DFT results

We ran PBEsol on BaZrN2 (P4/nmm) (remark: doubtful: two programs disagree under PBEsol) and found that its volume is 17.9 A^3/atom.

When VIr3 (Pm-3m) (+1.5% uniaxial strain along [001]) is calculated with r2SCAN, the electronic density of states near the Fermi level (within about 0.2 eV) is 0.491 states/eV per atom, the average vF is 5.152 10⁵ m/s, the total energy per atom referenced to zero strain is 3.967 meV atom⁻¹ and the uniaxial normal stress (compression negative) is 6.243 GPa.

We ran HSE06 on WZ GaAs (shear strain of +4.5% between the [0001] and [11-20] directions) (remark: without LO-TO splitting) and found that its ω_max(Γ) is 269 cm⁻¹. As measured, GaAs (P63mc) has a highest zone-centre phonon of 267 cm⁻¹ (nanostructure, Raman scattering at room temperature).

When Nb3VS10 (Pm) is calculated with HSE06+D3(BJ), the calculated direct band gap is 0.934 eV.

When cubic Fe7Mn (Fm-3m) is calculated with LDA (remark: doubtful), the E_f is -0.09 eV atom⁻¹.

When rhombohedral AlGa3N3P (R3m) (-1% equibiaxial strain in (0001)) is calculated with r2SCAN, the perpendicular strain ε⊥ along the (0001) normal is 0.475 %.

We ran LDA (VWN) on wurtzite BeSe (P63mc) and found that its calculated direct band gap is 3.959 eV. In the lab, BeSe (zincblende, F-43m) shows a smallest direct gap of 5.5 eV (direct gap at zone centre).

When Sc3S4 (I4/mmm) (+1.6% biaxial strain in the (100) plane) is calculated with PET-MAD-S 1.6 (machine-learned potential), the volume is 20.4 A^3/atom.

When tetragonal ZrGeSb (P4/nmm) (+1% uniaxial deformation along [001]) is calculated with HSE06, the volume is 21.0 A^3/atom.

When tetragonal CdLiPTe4 (I-4) is calculated with PBEsol, the hole effective mass (harmonic mean over directions) is 0.486 m_e, the polycrystalline shear modulus in the Voigt-Reuss-Hill approximation is 5.92 GPa, the polycrystalline Young's modulus (Hill) is 15.93 GPa, the elastic modulus C11 is 27.39 GPa and the elastic modulus C12 is 10.23 GPa.

We ran r2SCAN on TaPtNi2 (I4/mmm) and found that its volume is 13.3 A^3/atom.

When L12 MnNi3 (Pm-3m) (-2% uniaxial strain along [110]) is calculated with PET-OMat-S (machine-learned potential), the total energy per atom referenced to zero strain is 3.727 meV atom⁻¹ and the uniaxial normal stress (compression negative) is -5.487 GPa.

We ran PBEsol on tetragonal ordered Mg0.2Zn0.8 (I4/m) and found that its volume is 15.3 A^3/atom.

When cubic SrF2 (Fm-3m) (fluorite (C1) input geometry) is calculated with PBEsol, the isotropic aggregate VP is 5.243 km/s, the aggregate shear-wave velocity VS is 2.814 km/s and the θD from the mean sound velocity is 371.4 K. Experiment gives it a longitudinal speed of sound of 5.228 km/s (260 K, Hill average of single-crystal elastic constants), a transverse speed of sound of 2.84 km/s (fluorite, polycrystal) and a Debye temperature of 372.8 K (fluorite, 300 K, from elastic constants, Hill average of single-crystal constants, ultrasonic pulse).

We ran r2SCAN on monoclinic Al4N3P (Pm) and found that its electron effective mass is 0.26 m_e.

We ran PBEsol on ScVO4 (Cmcm) and found that its K0 is 88 GPa. In the lab, ScVO4 (zircon, I41/amd) shows a bulk modulus of 178 GPa (300 K, high-pressure powder XRD).

We ran r2SCAN on trigonal Mg3Cd3Se5Te (P3m1) and found that its calculated direct band gap is 1.416 eV.

When NbBiO5 (P4/n) is calculated with PBEsol, the calculated electronic band gap is 0.27 eV.

When tetragonal Lu2Ba2O5 (P4/mmm) (+1.5% equibiaxial strain in (001)) is calculated with MACE-MPA-0 (machine-learned potential), the total energy per atom referenced to zero strain is 5.671 meV atom⁻¹ and the mean biaxial stress (tension positive) is 3.393 GPa.

When Zr2Co2Au (Immm) is calculated with AM05, the electronic density of states near the Fermi level (within about 0.2 eV) is 0.888 states/eV per atom, the spin polarization near the Fermi level is -5.15 % and the highest spin moment of any atom is 0.333 μ_B.

When orthorhombic Sb2ZrO5 (Cmc21) is calculated with r2SCAN, the static k value is 16.0.

When orthorhombic YSO (Cmce) is calculated with SG4, the hole effective mass (harmonic mean over directions) is 0.584 m_e.

We ran HSE06 on hexagonal ZnCaGe (P63mc) (at 0.5 GPa) (remark: doubtful: it relaxed to a cell whose proportions differ from the given one's by over 8%) and found that its volume is 21.8 A^3/atom.

When NaLaHfO4 (P4/nmm) (on the lattice of NaLaTiO4) is calculated with SOGGA11, the average ε∞ is 3.991, the n_avg (long-wavelength limit, mean over directions) is 1.998 and the optical birefringence (extraordinary minus ordinary) is -0.086.

When Cs2SiH6 (Fm-3m) is calculated with LDA, the electron effective mass is 0.41 m_e.

When tetragonal ordered GaP0.2As0.8 (I-4m2) (+0.8% equibiaxial strain in (001)) is calculated with PET-MAD-S 1.6 (machine-learned potential), the total energy per atom referenced to zero strain is 0.954 meV atom⁻¹ and the mean biaxial stress (tension positive) is 0.852 GPa.

When monoclinic ordered CdSe0.25S0.5Te0.25 (Cm) is calculated with PET-OMat-S (machine-learned potential), the polycrystalline shear modulus in the Voigt-Reuss-Hill approximation is 14.67 GPa, the polycrystalline Young's modulus (Hill) is 39.64 GPa, the Γ-point frequency of the computational cell's topmost phonon branch is 245.3 cm⁻¹, the νH is 0.351, the isotropic aggregate VP is 3.553 km/s and the aggregate shear-wave velocity VS is 1.701 km/s.

We ran TM on orthorhombic K3FrBr4 (Cmmm) (remark: doubtful: it includes the strain energy of another functional's geometry) and found that its E_f is -1.89 eV atom⁻¹.

When alpha-HgS (+1.6% (11-20) biaxial strain, out-of-plane dimension fixed) is calculated with r²SCAN+D3(BJ) (remark: without LO-TO splitting), the ω_max(Γ) is 346 cm⁻¹. When unstrained HgS (P3121) is measured, the highest zone-centre phonon is 342 cm⁻¹ (Raman and infrared spectroscopy).

When tetragonal YSrSi (I4/mmm) is calculated with BEEF-vdW, the E_f is -0.44 eV atom⁻¹.

When cubic Zn6Mo (Fm-3m) is calculated with PBEsol, the volume is 15.6 A^3/atom.

When tetragonal MgB2GeN4 (I-42m) is calculated with r2SCAN, the lattice constant a is 4.014 Å, the cell length c is 8.406 Å, the density ρ is 4.281 g/cc, the mean nearest-neighbor separation is 1.713 Å, the minimum first-shell distance around Ge is 1.853 Å and the maximum first-shell Ge–neighbour separation r_max is 1.853 Å.